Computed values

Calculations on hexagonal ordered Cs0.5K0.5O (P6_3/mmc) with DFT (r2SCAN) yield a volume per atom of 21.8 A^3/atom.

Calculations on monoclinic ordered K2Hf0.5Ti0.5O3 (Cm) with DD-r²SCANH with spin-orbit coupling yield a calculated bandgap energy of 7.19 eV.

With DFT (r2SCAN), we obtain for IrZn (Pm-3m) a mass density of 15.81 g/cm^3, a decomposition energy (negative if stable) of 70 meV/atom, a cohesive energy Ec of 4.47 eV atom⁻¹ and a total density of states (TDOS) at EF of 0.79 per eV per atom.

Calculations on trigonal PtBrF (P3m1) with r²SCAN+rVV10 yield a volume per atom of 20.4 A^3/atom.

Calculations on orthorhombic lithium orthothiosilicate (Pnma) with r²SCAN with independent particles and HSE06's gap, at 589 nm yield a birefringence at 589 nm (if below the direct band gap) of 0.043 and a refractive index at 589 nm (for photon energies below the direct gap) of 2.06.

With DFT-PBEsol, we obtain for Th4Si3Te2 (P-3m1) a smallest principal plasma frequency of 0.89 eV, a largest principal plasma frequency of 4.20 eV, a √⟨v_F²⟩ of 5.11 10⁵ m/s, an electron mean free path–resistivity product λρ_0 of 22.3 10⁻¹⁶ Ω m², a ρλ figure of merit along the optimum axis of 15.3 10⁻¹⁶ Ω m² and a ρλ along the worst axis of 247.5 10⁻¹⁶ Ω m².

Calculations on rock salt yttrium arsenide with r²SCAN+rVV10 yield a volume per atom of 24.4 A^3/atom. As measured, it has a volume of 24.21 Å³/atom (diffraction).

Calculations on trigonal Rb3Ta3V2O14 (P31m) with a switching path (energies and Berry phases in r²SCAN) yield a theoretical polarization switching field of 15.9 MV/cm.

Calculations on tetragonal KN3 (I4/mcm) with hybrid DFT (HSE06) yield a net spin moment of 0.00 μB/atom.

Calculations on orthorhombic calcium tantalum oxynitride (P2_12_12_1) with r²SCAN+rVV10 yield a frequency of the lowest-lying optical mode of 76 cm^-1, a maximum zone-center phonon frequency with LO-TO splitting of 1009 cm^-1, a total bandwidth of hyperbolic dispersion of 648 cm^-1 and a wavenumber of the lowest infrared-active vibration of 101 cm^-1.

With DFT-PBEsol, we obtain for hexagonal SrPdSb (P-6m2) an intrinsic resistivity at 300 K of 22.4 micro-ohm cm.

With PBEsol, Reuss's bound at 300 K, we obtain for hexagonal Ho2CBi (P6_3/mmc) a Reuss lower bound on the bulk modulus at T = 300 K from GGA-PBEsol of 83.3 GPa.

Calculations on tetragonal ordered Ga2Ge0.5Si0.5Te (I-4) with DD-RSH-CAM with spin-orbit coupling yield a calculated minimum direct energy gap less the fundamental gap with the dielectric-dependent range-separated hybrid DD-RSH-CAM of 0.13 eV.

With hybrid DFT (HSE06), we obtain for hexagonal YAgO2 (P6_3/mmc) a ΔEf of -2.22 eV atom⁻¹.

With hybrid DFT (HSE06), we obtain for rhombohedral ordered CsSn0.5Ge0.5Cl3 (R3m) a calculated lowest direct bandgap of 2.10 eV.

Calculations on TiCuSn (P63mc) with DFT (r2SCAN) yield a mass density of 7.59 g/cm^3, a decomposition energy (negative if stable) of 9 meV/atom and a cohesive energy Ec of 4.18 eV atom⁻¹.